First-principles data

C<sub>8</sub>H<sub>6</sub>CrO<sub>4</sub> [P-1, No. 2] by r2SCAN+rVV10 -> a-axis lattice constant 6.265 Å, cell parameter along the b axis 6.576 Å, c-axis lattice parameter 10.79 Å, density 1.748 g/cm3, mean nearest-neighbour (NN) spacing 1.151 Å [expt.: a = 6.401, b = 6.767, c = 11.064 Å (single crystal, 137 K, single-crystal X-ray diffraction, on the paper's own axes)]
C<sub>40</sub>H<sub>42</sub> [P-1, No. 2] by rVV10 -> a-axis lattice constant 6.287 Å, cell parameter along the b axis 9.257 Å, c-axis lattice parameter 13.65 Å, density 1.198 g/cm3, mean nearest-neighbour (NN) spacing 1.135 Å, minimum first-shell distance around C 1.088 Å [expt.: a = 6.584, b = 9.219, c = 13.54 Å (single crystal, 100 K, single-crystal X-ray diffraction, on the paper's own axes)]
Cs<sub>3</sub>RhF<sub>6</sub> [C2/m, No. 12], -2% [010] uniaxial strain by r²SCAN -> a-axis lattice constant 11.40 Å, cell parameter along the b axis 6.394 Å, c-axis lattice parameter 6.983 Å, density 4.824 g/cm3, mean nearest-neighbour (NN) spacing 2.277 Å, minimum first-shell distance around Rh 1.992 Å
Si3C2Sn [P3m1] by r²SCAN -> a-axis lattice constant 3.474 Å, c-axis lattice parameter 17.52 Å, density 4.117 g/cm3, mean nearest-neighbour (NN) spacing 2.020 Å, minimum first-shell distance around C 1.874 Å, maximum first-shell C–neighbour separation r<sub>max</sub> 2.211 Å
Rb<sub>2</sub>SrSn<sub>2</sub>S<sub>4</sub> [C2/m, No. 12] by HSE06 -> a-axis lattice constant 17.84 Å, cell parameter along the b axis 4.131 Å, c-axis lattice parameter 8.489 Å, density 3.717 g/cm3, mean nearest-neighbour (NN) spacing 2.757 Å, conventional unit cell angle β 117.0 deg
HfNi<sub>8</sub> [I4/mmm, No. 139] by r²SCAN -> a-axis lattice constant 7.595 Å, c-axis lattice parameter 3.578 Å, density 10.43 g/cm3, mean nearest-neighbour (NN) spacing 2.447 Å
MnAlGe [I4mm, No. 107] by r²SCAN -> a-axis lattice constant 3.094 Å, c-axis lattice parameter 7.991 Å, density 6.708 g/cm3, mean nearest-neighbour (NN) spacing 2.515 Å [expt.: MnAlGe (tetragonal, P4/nmm): density = 5.65 g/cm³]
Tl<sub>2</sub>Te [P-3m1, No. 164] by HSE06 (remark: doubtful: two programs disagree under PBEsol) -> a-axis lattice constant 4.813 Å
PdPt<sub>4</sub> [C2/m, No. 12], -0.5% [010] uniaxial strain by r²SCAN -> a-axis lattice constant 9.260 Å, cell parameter along the b axis 2.766 Å, c-axis lattice parameter 6.829 Å, density 19.34 g/cm3, mean nearest-neighbour (NN) spacing 2.761 Å, minimum first-shell distance around Pd 2.766 Å
bcc Sr, +1.5% (111) biaxial strain by r²SCAN -> a-axis lattice constant 4.854 Å, density 2.545 g/cm3, mean nearest-neighbour (NN) spacing 4.152 Å, minimum first-shell distance around Sr 4.152 Å, maximum first-shell Sr–neighbour separation r<sub>max</sub> 4.221 Å, out-of-plane strain ε<sub>⊥</sub> for the (111) orientation -0.368 % [expt.: unstrained Sr (γ, bcc, Im-3m): density = 2.52 g/cm³ (high-temperature phase, actual measurement temperature unclear); unstrained Sr (γ, cI2, Im-3m): a = 4.85 Å]
VCr<sub>2</sub>CoRh<sub>4</sub> [I4/mmm, No. 139], pressurized to 6 GPa by GGA-PBEsol (remark: doubtful) -> a-axis lattice constant 5.239 Å, c-axis lattice parameter 7.148 Å, density 10.59 g/cm3, mean nearest-neighbour (NN) spacing 2.574 Å, minimum first-shell distance around Rh 2.574 Å, maximum first-shell Rh–neighbour separation r<sub>max</sub> 2.620 Å
BaTiPb<sub>2</sub>O<sub>6</sub> [P4mm, No. 99] by HSE06 -> a-axis lattice constant 3.973 Å, c-axis lattice parameter 9.298 Å, density 7.869 g/cm3, mean nearest-neighbour (NN) spacing 2.105 Å